Computed values

crystal & symmetry & case & observed & method & result \\
\hline
ZrSiO$_{4}$ & F-43m & same cell size and shape as TiSiO$_{4}$ & - & PBE & c$_{11}$ 163.8 GPa; c$_{12}$ 166.3 GPa; c$_{44}$ 0.07 GPa \\
ordered Ga$_{1.5}$Al$_{0.5}$O$_{3}$ & R3 & (0001) plane strained biaxially by -1.5% & Ga1.5Al0.5O3 (alloy, monoclinic beta, C2/m): band gap 5.15 eV (film, XPS energy loss onset) & PBE & calculated electronic band gap 3.22 eV \\
LaIr$_{5}$ & P6/mmm & - & - & LDA & density of electronic states g(E) within roughly 0.2 eV on either side of the Fermi level 1.297 states/eV per atom \\
chalcopyrite MgSiN$_{2}$ & I-42d & -0.8% uniaxial deformation along [001] & - & PBEsol & cell volume per atom 10.6 Å³ per atom \\